DFT results

FeZrBa₂O₆ [Fm3̄m, no. 225] by r2SCAN meta-GGA (remark: doubtful: it includes the strain energy of another functional's geometry) -> formation energy -2.90 eV atom⁻¹
baddeleyite (ZrO₂) by SevenNet-l3i5 (machine-learned potential) -> volume per atom 12.2 Å3/atom [observed: volume = 11.74 Å³/atom (diffraction)]
rutile NiF₂, -1.6% equibiaxial strain in (001) by GGA-PBEsol (remark: without LO-TO splitting) -> top zone-centre optical mode 511 cm^-1
Zr₃HfS₈ [P4̄2m, no. 111] by GGA-PBE (remark: doubtful: the cell is unstable against strain in DFT) -> elastic stiffness constant C11 132.9 GPa, elastic stiffness constant C12 84.71 GPa, elastic stiffness constant C13 78.11 GPa, elastic stiffness constant C33 132.4 GPa, elastic stiffness constant C44 -275.3 GPa
rock-salt SrO, at 20 GPa by r2SCAN meta-GGA (remark: without LO-TO splitting) -> top zone-centre optical mode 308 cm^-1 [observed: SrO (Fm-3m) at ambient pressure: highest zone-centre phonon = 224.2 cm⁻¹ (TO mode)]
Ge6TeSe5 [Cm], +2.4% uniaxial strain along [001] by MACE-MPA-0 (machine-learned potential) -> volume per atom 24.6 Å3/atom
W₅Hf₂N₇ [C2/m, no. 12] by GGA-PBE -> calculated VBM–CBM gap 0.00 eV
InLiS₂ [R3m, no. 160] by GGA-PBE -> volume per atom 23.4 Å3/atom [observed: InLiS2 (Pna21): volume = 22.43 Å³/atom (diffraction)]
AlBAsSb [Pmm2, no. 25] by PET-OMat-S (machine-learned potential) -> bulk elastic modulus 75 GPa
PbGe3 [R3m] by DFT-LDA -> elastic stiffness constant C33 116.4 GPa, elastic stiffness constant C44 32.45 GPa, Poisson's ratio νH in the Hill approximation 0.241, aggregate compressional wave velocity VP 3.865 km s⁻¹, vt (polycrystal) 2.257 km s⁻¹, θD from elastic constants 253.2 K
AlBAs₂ [P6̄m2, no. 187] by r2SCAN+rVV10 (remark: doubtful: it relaxed to a cell whose proportions differ from the given one's by over 8%) -> volume per atom 23.1 Å3/atom
MoHfO₅ [Pm, no. 6], +0.75% equibiaxial strain in (001) by PW91 -> calculated direct band gap 0.715 eV